At the SevenNet-l3i5 (machine-learned potential) level, tetragonal Mn<sub>2</sub>CoInN in P4/mmm, #123 shows a compression modulus of 169 GPa.
According to DFT (LDA), rhombohedral Ba<sub>2</sub>PdSe in R-3m, #166 has a compression modulus of 41 GPa.
At the DFT-PBEsol level, tetragonal BaAlTe<sub>2</sub>F in P4/mmm, #123 shows a compression modulus of 53 GPa.
At the DFT (r2SCAN) level, tetragonal Ni<sub>2</sub>CuSn in P4/mmm, #123 (lattice fixed to that of Pd<sub>2</sub>CuSn) shows a compression modulus of 62 GPa.
According to DFT-PBEsol, tetragonal TiFe<sub>2</sub>Ga in P4/mmm, #123 has a compression modulus of 203 GPa.
At the PET-OMat-S (machine-learned potential) level, tetragonal Ta<sub>5</sub>WCo<sub>4</sub> in P4/mmm, #123 shows a compression modulus of 203 GPa.
At the DFT (LDA) level, cubic vanadium ditelluride in Pa-3, #205 shows a compression modulus of 75 GPa.
At the DFT-PBEsol level, monoclinic potassium sodium niobate in Cm, #8 shows a compression modulus of 141 GPa. Measurements on KNaNb2O6 (alloy, Amm2) find a bulk modulus of 127.7 GPa (resonant ultrasound spectroscopy).
At the PET-OMat-S (machine-learned potential) level, trigonal V<sub>2</sub>IrNi<sub>2</sub>Si<sub>4</sub> in P3m1, #156 shows a compression modulus of 162 GPa.
According to DFT-PBEsol, trigonal CaZrTeO<sub>6</sub> in P312, #149 has a compression modulus of 100 GPa.
According to DFT-PBEsol, monoclinic In<sub>2</sub>SeS in P2/m, #10 has a compression modulus of 34 GPa.
According to PET-MAD-S 1.6+D3(BJ) (machine-learned potential), ZnTe in R3m has a compression modulus of 49 GPa. Experimentally, ZnTe (zincblende, F-43m) has a bulk modulus of 51 GPa.
According to DFT (r2SCAN), cubic MgZrIrAl in F-43m, #216 has a compression modulus of 151 GPa.
At the HSE12s level, trigonal Mo<sub>2</sub>CrNbN<sub>4</sub> in P-3m1, #164 shows a compression modulus of 350 GPa.
At the DFT-PBEsol level, trigonal La<sub>6</sub>O<sub>6</sub>SeS<sub>2</sub> in P-31m, #162 shows a compression modulus of 105 GPa.
At the DFT-PBEsol level, Co5CuAl6 in Cmmm shows a compression modulus of 178 GPa.